Simulation summary

Pb5SO8 [P21/c], +2% biaxial strain in the (001) plane, other dimensions held by mTASK → calculated bandgap energy 4.00 eV
rhombohedral ordered RuSi0.75Ge0.25 [R3], ε = +2.4% along [1-100], all other strain components zero by r2SCANh → calculated bandgap energy 0.62 eV
GaAlPAs [Pmm2], +2.25% biaxial strain in the (100) plane, other dimensions held by GW (G0W0@r2SCAN) → calculated bandgap energy 1.90 eV
tetragonal Bi2OS2 [P4/nmm], -1.5% biaxial strain parallel to (001) by DD-PBE0 → calculated bandgap energy 1.20 eV [experimental value: Bi2OS2 (P4/nmm): optical gap 0.99 eV (from a Tauc plot that assumes a direct transition, at an unstated temperature, by diffuse reflectance, on a powder)]
trigonal RbLiSiF6 [P312] by evGW@r2SCAN → calculated bandgap energy 12.80 eV
monoclinic CuOF [C2/m] by HISS → calculated bandgap energy 0.00 eV
Fe4CoNi15 [P4/mmm], -3% uniaxial strain along [110], other dimensions held by r²SCAN → calculated bandgap energy 0.00 eV
Tl4CdHgSi2S8 [P-42m] by SOGGA11-X → calculated bandgap energy 3.32 eV
orthorhombic Ag2LaRh [Cmcm] by PBEsol+DMFT → calculated bandgap energy 0.00 eV
Co4Rh [I4/m], at 4 GPa by GGA-PBEsol → calculated bandgap energy 0.00 eV
rhombohedral Ni2Se3 [R-3], fixed V2Se3 cell by PBEsol+DMFT → calculated bandgap energy 0.00 eV
rhombohedral RbUF6 [R-3] by LDA+U → calculated bandgap energy 4.09 eV
orthorhombic Mn3PtPdNi7 [Pmmm], under an applied pressure of 6 GPa by GGA-PBEsol → calculated bandgap energy 0.00 eV
tetragonal YCu2GeP [I4mm] by HSEsol → calculated bandgap energy 0.00 eV
trigonal Sb4TeSe3Br4 [P3m1] by rVV10 → calculated bandgap energy 0.71 eV
tetragonal Sc5InN6 [P4/mmm], -2% biaxial strain parallel to (001) by HSEsol → calculated bandgap energy 1.04 eV
tetragonal La2GaTe [P4/mmm] by N12 → calculated bandgap energy 0.00 eV
monoclinic Ag2ZnSnS3Te [Cm], +3% [100]/[010] shear strain by HSE06 → calculated bandgap energy 0.96 eV
monoclinic MnFeCo3PtNi2 [P2/m], +2.4% biaxial strain parallel to (001) by HSE12 → calculated bandgap energy 0.00 eV
cubic Cr3Ge [Pm-3n] by M06-SX → calculated bandgap energy 0.00 eV [experimental value: band gap 0 eV (A15, a metal, no gap)]
trigonal La3BiSe2 [P-3m1], under an applied pressure of 0.5 GPa by HSE06 → calculated bandgap energy 0.00 eV
orthorhombic Ta3Ti2W3 [Immm] by HISS → calculated bandgap energy 0.00 eV
monoclinic Ca2ZnNSb [P2_1/m] by SCAN0 → calculated bandgap energy 1.69 eV
hexagonal La2O3 [P-3m1], +1.5% shear strain between [1-100] and [0001] by HSE06 → calculated bandgap energy 5.26 eV [experimental value: unstrained La2O3 (P-3m1): band gap 6.0 eV]